Calculated properties

| compound | space group | system | functional | remark | result | experiment |
|---|---|---|---|---|---|---|
| TaNbO5 | Pmn21 | - | DFT (r2SCAN) | doubtful: it includes the strain energy of another functional's geometry | formation enthalpy -3.02 eV atom⁻¹ | - |
| TaP | I41md | - | DFT (PBEsol) | - | formation enthalpy -1.02 eV atom⁻¹ | - |
| beta-Si₃N₄ | - | at 6 GPa | DFT (PBEsol) | - | reciprocal of the direction-averaged inverse hole effective mass 0.991 m₀ | - |
| Mn₄Cr₃CaO₁₂ | Im3̄, No. 204 | - | PBE+U | - | calculated band gap on the k-point mesh, which may exceed the true gap (0 if below 0.1 eV) 0.00 eV | - |
| tetragonal TiPbO₃ | - | - | DFT (PBEsol) | without LO-TO splitting | highest Γ-point phonon frequency 653 cm^-1 | highest zone-centre phonon = 626.8 cm⁻¹ (tetragonal perovskite, ceramic, 300 K, unpolarised Raman) |
| MgCdSe2 | P3m1 | on the lattice of MgZnSe2 | DFT (PBE) | - | calculated E_gap 1.60 eV | - |
| Bi₂ScLiO₇ | C2, No. 5 | - | DFT (PBE) | - | incompressibility 79 GPa | - |
| Al₄Ni₃Pt | P4/mmm, No. 123 | +1.6% biaxial strain in the (001) plane | DFT (LDA) | - | cell volume per atom 12.1 Å³/atom | - |